RbLiBr2 in Immm / vdW-DF2 / formation enthalpy: -1.98 eV/atom
CaMgAsCl in R3̄m / HSE06+D3(BJ) / formation enthalpy: -1.69 eV/atom
sodium metagallate in R3̄m / RPA@r²SCAN / formation enthalpy: -1.77 eV/atom
In4AlN2As3 in R3m / SCAN+rVV10 (remark: doubtful: it includes the strain energy of another functional's geometry) / formation enthalpy: -0.03 eV/atom
zinc orthosilicate in Cmc2₁ / PBEsol / formation enthalpy: -1.89 eV/atom [measured: Zn2SiO4 (R-3): formation enthalpy = -1643 kJ/mol (298 K, Kubaschewski's thermochemical tables)]
La₂TeSeS in P2/m / SCAN+rVV10 / formation enthalpy: -2.01 eV/atom
Pb₂GeSSe₂ in I4mm / HSE06 / formation enthalpy: -0.42 eV/atom
Ca₄SbTe₂Cl in I4/mmm / BLYP (remark: doubtful: it includes the strain energy of another functional's geometry) / formation enthalpy: -1.68 eV/atom
AgGeTaO5 in C2/c / r²SCAN+D3(BJ)-ATM (remark: doubtful: it includes the strain energy of another functional's geometry) / formation enthalpy: -2.08 eV/atom
SrAg₂Si₂ in I4/mmm / PBEsol / formation enthalpy: -0.36 eV/atom
AlNbO4 in P21/c / SevenNet-0 (machine-learned potential) / formation enthalpy: -2.71 eV/atom
ordered Mg₀.₂Cd₀.₂Hg₀.₆Se in R3m / r²SCAN+rVV10 (remark: doubtful: it includes the strain energy of another functional's geometry) / formation enthalpy: -0.55 eV/atom
CsH2N in P1 / LDA (remark: doubtful: it includes the strain energy of another functional's geometry) / formation enthalpy: -0.51 eV/atom [measured: CsH2N (P4/nmm): formation enthalpy = -118.4 kJ/mol (powder, 298.15 K, National Bureau of Standards selected thermochemical value)]
Ga2SSe2 in Cc / PET-OMAD-S+D3(BJ) (machine-learned potential) / formation enthalpy: -0.61 eV/atom
ordered CdGe₀.₅Si₀.₅As₁.₅P₀.₅ in P1 / r2SCAN / formation enthalpy: -0.19 eV/atom
Li₂H₄O₂BrI in Pmm2 / LDA (remark: doubtful: it includes the strain energy of another functional's geometry) / formation enthalpy: -1.45 eV/atom
Ba₂RuRhPb₂ in P4̄m2 / PET-MAD-S 1.6 (machine-learned potential) / formation enthalpy: -0.34 eV/atom
Rb₂Na₂TiTe₄ in C222 / AM05 (remark: doubtful: it includes the strain energy of another functional's geometry) / formation enthalpy: -0.86 eV/atom
TiV₃Mo₂Ru₂N₄ in C2 / PBEsol (remark: doubtful: it relaxed to a cell whose proportions differ from the given one's by over 8%) / formation enthalpy: -0.63 eV/atom
RuGe2Al6 in P-62m / TM / formation enthalpy: -0.19 eV/atom
ordered HgS₀.₂₅Se₀.₅Te₀.₂₅ in R3m / r²SCAN+SOC / formation enthalpy: -0.24 eV/atom
ordered In₀.₂₅Al₀.₇₅Sb₀.₅As₀.₅ in Amm2 / HSE06 / formation enthalpy: -0.37 eV/atom
Cd₂AsCl in I4̄2d / rev-vdW-DF2 (remark: doubtful: it includes the strain energy of another functional's geometry) / formation enthalpy: -0.44 eV/atom
LaY₂Tl₃Se₆ in C2/m / rVV10 (remark: doubtful: it includes the strain energy of another functional's geometry) / formation enthalpy: -1.41 eV/atom
MoPt2-type CrNi₂ / r2SCAN / formation enthalpy: 0.12 eV/atom
Cu₂AuIn in P4/mmm / r2SCAN / formation enthalpy: -0.06 eV/atom
Cs₂SrZnBr₆ in Fm3̄m / PBEsol / formation enthalpy: -1.74 eV/atom
dicalcium stannate in Pbam / PBEsol / formation enthalpy: -2.58 eV/atom
Ti₂ZnSi in P4/mmm / HSE06 / formation enthalpy: -0.40 eV/atom
MgZrPbO5 in P-1 / SevenNet-0 (machine-learned potential) / formation enthalpy: -2.21 eV/atom
Pt2CuGa in Pmmm / HSE06 / formation enthalpy: -0.60 eV/atom
TaHfW3 in I4mm / rev-vdW-DF2 (remark: doubtful: it includes the strain energy of another functional's geometry) / formation enthalpy: -0.01 eV/atom